1. ordered Si0.5Ge0.5O2 [#20]: SevenNet-l3i5 (machine-learned potential) V/N 15 Å3/atom
2. ordered Sr1.5Ca2.5InBi [#42]: SCAN density of states within about 0.4 eV of the Fermi energy 0.598 states/eV per atom
3. brownmillerite Ba2In2O5: HSE06@PBE theoretical Eg 2.1 eV [experimental value: optical gap = 2.94 eV (at an unstated temperature, by diffuse reflectance spectroscopy, on a polycrystal)]
4. LiScNCl [#160]: PET-MAD-S 1.6 (machine-learned potential) V/N 14 Å3/atom
5. Sn3Ge5 [P-43m]: r2SCAN density of states within about 0.4 eV of the Fermi energy 0.044 states/eV per atom
6. Sn2SiGe3 [P3m1], (11-20) surface, 6.4 Å film, hydrogen-capped: PBE theoretical Eg (direct) 1.374 eV
7. ordered AlSb0.4As0.6 [#8]: PET-MAD-S 1.6 (machine-learned potential) polycrystalline shear modulus in the Voigt-Reuss-Hill approximation 34.56 GPa, VRH Young's modulus 86.83 GPa, Γ-point frequency of the computational cell's topmost phonon branch 358.3 cm^-1, ν_VRH 0.256, Vickers hardness (empirical model) 5.219 GPa, longitudinal wave velocity of the polycrystalline aggregate 5.171 km/s
8. NbMo3S7Se [#156], substitutional P impurity at the S site (site 6 of 7), 1 of 21 replaced: MACE-MPA-0 (machine-learned potential) (remark: doubtful: it includes the strain energy of another functional's geometry) substitution energy 1.7 eV
9. Zr4CN3 [#47], neutral N self-interstitial, 32-atom host supercell, chemical potentials taken from the elemental phases: PBEsol (remark: doubtful: it includes the strain energy of another functional's geometry) formation energy E_f 2.0 eV
10. Sc2Al2SiO8 [C2/m]: r2SCAN orientationally averaged effective hole mass (harmonic average) 1.900 m₀
11. zinc-blende HgTe(110) slab, 4.7 Å thick film: PBE electron affinity (EA) 3.8 eV [experimental value: HgTe (F-43m): electron affinity = 5.5 eV]
12. 4H-Cu [P63/mmc], neutral Cu vacancy (site 1 of 2), 36-atom cell: PBEsol mean radial displacement of the defect's first coordination shell (positive outward) -0.025 Å, maximum host-atom displacement 0.029 Å
13. NaYSe2 [#166]: HSE06@PBE theoretical Eg 2.8 eV
14. PtCuAl3 [P-3m1], Pb substituting for Al (next to 6 Al, 1 Cu and 4 Pt), 1 in 18: optB86b-vdW (remark: doubtful: it includes the strain energy of another functional's geometry) substitution energy 2.6 eV
15. YLuO3 [#12]: r2SCAN V/N 13 Å3/atom
16. TiGeSi(100) slab [#15], 4.2 Å thick film: r2SCAN density of states within about 0.2 eV of the Fermi energy 0.527 states/eV per atom
17. Hg2ZnSTe2(010) slab [#44], 4.4 Å thick film: PBE+D3 theoretical Eg 1.1 eV
18. tetragonal SrTiO3 [I4/mcm]: CHGNet 0.3.0+D3(BJ) (machine-learned potential) V/N 12 Å3/atom [experimental value: volume = 11.84 Å³/atom (diffraction)]
19. ordered W0.5Mo0.5Se2 [#51], sheet, number of layers: 2: PBE+D3(BJ) orientationally averaged effective hole mass (harmonic average) 1.280 m₀
20. Ni2Cu5(100) slab [#12], 8.2 Å thick film: vdW-DF-C09 surface energy γ 2.6 J m-2
21. Au2Cu(0001) slab [#164], 6.7 Å thick film: LDA theoretical Eg 0.0 eV
22. GaAl2N3 [P3m1], Mg substituting for Al (site 1 of 4), 25% Mg: PBE (remark: doubtful: the moment doesn't fit the electron count, so bands are partly filled on this k-mesh) net magnetic moment of the simulation cell (spin only) 0.889 μB, maximum site-projected spin moment 0.554 μB
23. YNi5 [#191]: PBE total magnetic moment per atom 0.2 μB per atom
24. ordered NiGe0.5Si0.5(010) slab [#26], 17.2 Å thick film: r2SCAN workfunction 4.4 eV
25. Mo [Im-3m], (111) surface, 7.2 Å film: PBEsol density of states within about 0.2 eV of the Fermi energy 0.941 states/eV per atom
26. MnCoNi2(110) slab [#216], 4.0 Å thick film: PBEsol theoretical Eg 0.0 eV
27. BaAl2P2 [#194], substitutional Se impurity at the P site, 1 of 12 replaced: LDA (remark: doubtful) density of states within about 0.4 eV of the Fermi energy 0.141 states/eV per atom
28. zinc-blende InSb [F-43m], (110) surface, 6.9 Å film: vdW-DF-C09 electron affinity (EA) 4.3 eV [experimental value: electron affinity = 4.59 eV (single crystal, (110) face, photoelectric threshold minus gap)]
29. wurtzite CdO [P63mc], neutral O vacancy, 36-atom cell: PBEsol mean radial displacement of the defect's first coordination shell (positive outward) -0.243 Å, maximum host-atom displacement 0.314 Å
30. ordered Mg0.125Zn0.125Cd0.75S0.375Se0.625 [#8]: r2SCAN me* 0.13 m₀
31. ordered Mg0.375Zn0.625O [#44], neutral O vacancy (site 4 of 4), 32-atom host supercell, chemical potentials taken from the elemental phases: r2SCAN formation energy E_f 4.6 eV
32. TiTaAl2 [Pmmm]: MACE-MPA-0 (machine-learned potential) enthalpy of formation -0.3 eV/atom